First-principles data

1. F16 Mg3 Mn1 Sr4 (space group #8): DFT-r2SCAN largest on-site spin moment 4.610 μ_B
2. Bi1 Sb1 Se3 (space group #8): DFT-HSE06 (remark: doubtful: the step to a band edge, which was taken from another method's bands, may not hold here) calculated minimum direct band gap 0.531 eV
3. ordered Hf0.5Zr0.5N (space group #123), +2.4% biaxial strain in (001), no Poisson relaxation: LAK density of states N(E) averaged over approximately E_F ± 0.2 eV 0.315 states/eV per atom, mean Fermi speed 9.988 10⁵ m/s
4. Cd5ZnS3Se3 (space group P3m1): Stillinger-Weber (force field) G_VRH 35.30 GPa, Hill Young's modulus E_H 89.32 GPa, C11 113.7 GPa, C12 40.10 GPa, C13 36.72 GPa, C33 116.2 GPa
5. ordered Zr0.5Ti0.5Se2 (space group #125): DFT-PBE crystallographic density D_x 5.430 g/cm³, average nearest-neighbor distance 2.541 Å, lattice parameter a 6.626 Å, unit cell dimension c 6.338 Å, first-shell ⟨d⟩ at the Se site 2.483 Å
6. dolomite-type MgCdC2O6 (space group #148): DFT-PBE lattice parameter a 4.846 Å, unit cell dimension c 15.85 Å, crystallographic density D_x 3.967 g/cm³, average nearest-neighbor distance 1.485 Å, smallest first-neighbour distance of carbon 1.298 Å, d_max from C to its first coordination shell 1.298 Å; vs observed: a = 4.782, c = 15.697 Å (powder XRD)
7. Pb1 Si7 (space group #121): GFN1-xTB (tight binding) bulk modulus K 74 GPa
8. Cl1 Ta2 (space group #12): PET-MAD-S 1.6 (machine-learned potential) ΔH_f -0.22 eV atom⁻¹
9. N2 Nb1 Ti1 (space group #166): DFT-PBE density of states N(E) averaged over approximately E_F ± 0.2 eV 0.431 states/eV per atom, mean Fermi speed 7.074 10⁵ m/s
10. NbC (space group P-6m2): DFT (LDA) volume 11.2 Å^3/atom; vs observed: NbC (Fm-3m): volume = 11.16 Å³/atom (diffraction)
11. ordered In0.875Al0.125P (space group #111): DFT-HSE06 calculated minimum direct band gap 1.685 eV
12. L12 La3In (space group Pm-3m): MACE-MPA-0 (machine-learned potential) bulk modulus K 37 GPa
13. Ag1 Zn1 (space group #123): PET-OMat-S (machine-learned potential) (remark: doubtful: it relaxed to a cell whose proportions differ from the given one's by over 8%) ΔH_f -0.05 eV atom⁻¹; vs observed: Ag1 Zn1 (β-brass (B2), Pm-3m): formation enthalpy = -6.27 kJ/mol, or -0.0325 eV/atom (298 K)
14. S1 Se1 Ta1, nanosheet: LDA (VWN) density of states N(E) averaged over approximately E_F ± 0.2 eV 0.562 states/eV per atom
15. ordered WS1.5Se0.5, nanosheet, cell parameters taken from Re2S3Se: RPBE (remark: doubtful) conduction band minimum below the vacuum level 3.79 eV
16. Co1 Ni1 Ru1 (space group #107): DFT-PBEsol density of states N(E) averaged over approximately E_F ± 0.2 eV 1.437 states/eV per atom, mean Fermi speed 2.953 10⁵ m/s, degree of spin polarisation around E_F -4.03 %, isotropically averaged Drude plasma energy 6.082 eV, free-carrier plasma energy in the ab plane 6.508 eV, bare c-axis plasma frequency ω_p,c 5.124 eV
17. Co3Mn (space group Pm-3m): DFT-PBEsol crystallographic density D_x 9.488 g/cm³, average nearest-neighbor distance 2.429 Å, lattice parameter a 3.436 Å, average of the 12 shortest interatomic distances from the Co site 2.429 Å
18. LuInN2 (space group P3m1): PET-OMAD-S (machine-learned potential) bulk modulus K 114 GPa
19. Hg2PCl (space group P3m1), on the lattice of Cd2PCl: PBE+D4 (remark: without LO-TO splitting) highest optical phonon frequency at Γ 290 1/cm
20. LaSO (space group Cmce), +1.5% uniaxial strain along [100], other dimensions held: PBEsol+D3(BJ) calculated minimum direct band gap 1.879 eV
21. ordered AlP0.25As0.75 (space group #121): mBJ electron effective mass 0.35 m_e
22. Ca1 F4 Pb1 (space group #166), +2% biaxial strain in (0001), no Poisson relaxation: DFT-PBEsol static ε_r 19.3
23. ordered W0.5Mo0.5O3 (space group #26), +1.5% biaxial strain parallel to (001): HSE06@PBE calculated minimum direct band gap 4.160 eV
24. GaAlSb2 (space group P3m1): DFT-PBEsol volume 29.0 Å^3/atom